Calculated properties

We ran r²SCANh on tetragonal KAl3P2S2 (P-4m2) and found that its computed bandgap is 2.9 eV.
We ran HSE06 hybrid DFT on cubic magnesium cadmium sulfide (MgCdS2) (F-43m) and found that its computed bandgap is 3.0 eV.
When β-PbF2 is calculated with HSE06 hybrid DFT, the computed bandgap is 5.7 eV. Measurements on it find a band gap of 5.0 eV (CaF2 type, approximate).
We ran r²SCAN+rVV10 on TlCrS2 (P-3m1) and found that its computed bandgap is 0.1 eV.
We ran HSE06 hybrid DFT on CuFe2AuTe4 (I-42m) and found that its computed bandgap is 0.5 eV.
We ran HSE06 hybrid DFT on tetragonal rubidium lithium yttrium antimonide (Rb2LiYSb2) (P-4m2) and found that its computed bandgap is 2.0 eV.
When orthorhombic cesium copper vanadium sulfide (CsCu2VS4) (Pma2) is calculated with HSE06 hybrid DFT, the computed bandgap is 2.0 eV.
When rock-salt NaI is calculated with G0W0 with spin-orbit coupling, the computed bandgap is 5.9 eV. Experimentally, NaI (Fm-3m) has a band gap of 5.9 eV (at an uncertain temperature).
We ran r2SCAN meta-GGA on monoclinic rhodium boride (Rh14B5) (Cm) and found that its computed bandgap is 0.0 eV.
We ran r2SCAN meta-GGA on tetragonal intermetallic Ta2MnFe (P4/mmm) and found that its computed bandgap is 0.0 eV.
We ran r²SCAN+U on monoclinic sodium cobalt manganese oxide (Na5Co3Mn2O10) (C2/m) and found that its computed bandgap is 1.1 eV.
We ran HSE06 hybrid DFT on rhombohedral scandium tin niobium oxide (ScSn2NbO6) (R3) and found that its computed bandgap is 2.2 eV.